compound  space group  case  functional  cell volume per atom [Å³/atom]  experimental value
AgInTe2  R-3m  -  GGA-PBEsol  26  AgInTe2 (I-42d): volume = 33.02 Å³/atom (diffraction)
Ga4AlN5  I-4m2  -  SevenNet-l3i5 (machine-learned potential)  12  -
ZrCrMo4N6  No. 156  -  PET-OMat-S (machine-learned potential)  10  -
BaH2  No. 62  -  GGA-PBEsol  17  volume = 18.54 Å³/atom (diffraction)
ordered Cd0.2Hg0.4Zn0.4Te  No. 44  +0.75% uniaxial strain along [100]  GGA-PBEsol  32  -
BiCrO3  No. 155  -3% uniaxial strain along [0001]  r2SCAN meta-GGA  13  unstrained BiCrO3 (C2/c): volume = 11.77 Å³/atom (50 K, diffraction)
PbFCl-type BaFBr  -  -  GGA-PBEsol  25  volume = 25.20 Å³/atom (diffraction)
TaSiC2  P-4m2  -  LAK  13  -